Calculated properties

Q: What does HSE06 give for K2NaAlP2 in Ibam?
A: The computed band gap is 2.50 eV.

Q: What does r2SCAN+U give for ULuSr2O6 in P21/c?
A: The energy of formation is -3.61 eV per atom.

Q: What does r²SCAN give for Re3Ce2Si5 in P4/mnc?
A: The net moment is 0.00 μB per atom.

Task: estimate the r²SCAN result for MnKH3 in Pm-3m.
Answer: density 2.63 g/cm³, energy above competing phases 14 meV/atom and cohesive energy 2.40 eV/atom

Task: estimate the r2SCAN+rVV10 result for LaRhSb in Pnma.
Answer: net moment 0.00 μB per atom

Task: estimate the r2SCAN+rVV10 result for OsPbCl6 in R-3.
Answer: volume 25.2 Å³ per atom

Q: What does r2SCAN+D4 give for C5H10O3Se2 in P1?
A: The volume is 10.4 Å³ per atom.

Q: What does r2SCAN+rVV10 give for Be2ZnN2 in I4/mmm?
A: The computed least direct gap is 3.16 eV.

Q: What does r2SCAN+rVV10 give for NpCuFrTe3 in P21/m?
A: The bulk modulus is 23 GPa.

Task: estimate the r2SCAN+U result for FeO in Amm2.
Answer: computed band gap 1.40 eV

Task: estimate the r2SCAN+rVV10 result for PtK2Rb2H4 in I4/mmm.
Answer: net moment 0.00 μB per atom

Task: estimate the r²SCAN result for rocksalt BaSe in Fm-3m.
Answer: volume 36.7 Å³ per atom
In the lab, it shows a volume of 35.94 Å³/atom (diffraction).